formula	space group	system	theory	remark	result	lab value
CsAgUTeS2	Cmcm, orthorhombic	-	r²SCAN+rVV10	the magnetic order is undecided	largest atomic moment 1.96 μB; magnetisation 0.12 T; lead of parallel spins over the best other order -1 meV per magnetic atom	-
Y2RhPt5	P-3m1, trigonal	boron interstitial (B_i)	r²SCAN	-	binding energy of one added B atom 3.13 eV; volume that one added B atom takes up 5.6 Å³; change of the cell's net moment with one B atom added -1.75 μB	-
HfTa2B2C2	P-6m2, hexagonal	-	r²SCAN	-	volume 11 Å³ per atom	-
CuFe3O6	R3, rhombohedral	-	r²SCAN+U	-	bulk modulus 211 GPa	-
CuAlTeS	Cc, monoclinic	-	B3LYP	-	theoretical band gap 2.7 eV	-
Pt3GeO8	C2/m, monoclinic	-	r²SCAN	-	density 10.45 g/cm³; energy above competing phases 10 meV/atom; cohesive energy 4.55 eV/atom	-
monoclinic indium monoselenide	-	-	r²SCAN+rVV10	-	magnetic moment 0.0 μB per atom	-
ordered Ba0.2Sr0.8O	I4/m, tetragonal	-	HSE06	-	theoretical least direct gap 4.05 eV	-
NaCuBeSnS4	I-4, tetragonal	nickel-for-copper substitution (Ni_Cu)	the study of a defect (r²SCAN, against HSE06's band edges)	-	defect's formation energy in mid-gap, under the growth that favours it 0.56 eV	-
PdAl2(110) slab	Fm-3m, cubic	-	r²SCAN	-	surface energy 1.4 J/m²	-
MgBeS2	Pna2_1, orthorhombic	-	HSE06	-	theoretical least direct gap 5.23 eV	-
Zr4In2N	I4_1/amd, tetragonal	-	HSE06	-	theoretical band gap 0.0 eV	-
Hg6SiAs2S2F6	P3m1, trigonal	-	r²SCAN+rVV10	-	volume 22 Å³ per atom	-
Ni3Sn4	C2/m, monoclinic	-	r²SCAN	-	bulk modulus 113 GPa	-
AcO(10-14) slab	R-3m, rhombohedral	-	r²SCAN+rVV10	-	surface energy 0.7 J/m²	-
HfCoP	Pnma, orthorhombic	-	r²SCAN	-	shear modulus 131 GPa; Young's modulus 329 GPa	-
cubic Cr3B7O13Br boracite	-	-	r²SCAN+U	-	volume 9 Å³ per atom	volume 9.30 Å³/atom (diffraction)
BaMo6O12	I4/m, tetragonal	-	HSE06	-	density 6.64 g/cm³	-
RbSbS3	P21	gap: HSE06, wavelength: 589, thickness: 500	r²SCAN+rVV10 with independent particles and HSE06's gap, at long wavelengths	-	long-wave refractive index by independent particles 2.34; long-wave birefringence by independent particles 0.215	-
kesterite AgCuZnSnSe4	-	-	HSE06	-	theoretical least direct gap 0.79 eV; theoretical band gap with spin-orbit coupling 0.71 eV	AgCuZnSnSe4 (alloy, I-4): band gap 1.12 eV (film)
Cs3TlNi2Te3S	P2_1, monoclinic	-	r²SCAN	-	formation energy -0.7 eV per atom	-
TlGa26SbAs26	F-43m	-	GGA-PBEsol	-	volume 23 Å³ per atom	-
CaPt	P2_13, cubic	-	r²SCAN	-	volume 22 Å³ per atom	-
rubidium orthovanadate	Pnma, orthorhombic	-	r²SCAN	-	density 3.77 g/cm³; energy above competing phases -153 meV/atom; cohesive energy 4.63 eV/atom	-
Sb3SeS3	P-1	(011) surface	r²SCAN+D4	perhaps lowered by a distortion	surface energy 0.2 J/m²	-
TiNiRh2(001) slab	Cmcm, orthorhombic	-	r²SCAN	-	surface energy 2.2 J/m²	-
Nb11RuSi24	C222	-	r²SCAN	-	bulk modulus 186 GPa	-
V2Re	I4/mmm, tetragonal	-	RPA on RPBE's orbitals, for r²SCAN's lowest face	-	surface energy by the RPA 3.48 J/m²	-
ZrBe2C2	P-3m1	-	r²SCAN	-	volume 9 Å³ per atom	-
Ag20Bi3RhF32	I-42m, tetragonal	-	HSE06	-	theoretical band gap 2.4 eV	-
B4O3N2	Cm, monoclinic	-	r²SCAN	-	density 2.27 g/cm³; energy above competing phases 21 meV/atom; cohesive energy 6.74 eV/atom	-
RbInO2(10-14) slab	R-3m, rhombohedral	-	the study of adsorption in HSE06 (starting from r²SCAN's structures)	-	adsorption energy of CO by HSE06 -0.87 eV	-